As measured, In2S3 (R-3c) at ambient pressure has a volume of 21.83 Å³/atom (diffraction). Within LDA, In2S3 [R-3c] (at 4 GPa) is found to have a volume of 21 Å³/atom.

Sn2Cd2ZnTe5 [R3m] was studied in PBEsol (remark: doubtful), where its average high-frequency dielectric constant equals 10.96 and its mean long-wavelength refractive index equals 3.311.

ordered In0.5Al0.5P [No. 115] was studied in PBEsol, where its volume equals 23 Å³/atom.

Within HSE06, Tl2VF4 [No. 139] is found to have a volume of 18 Å³/atom.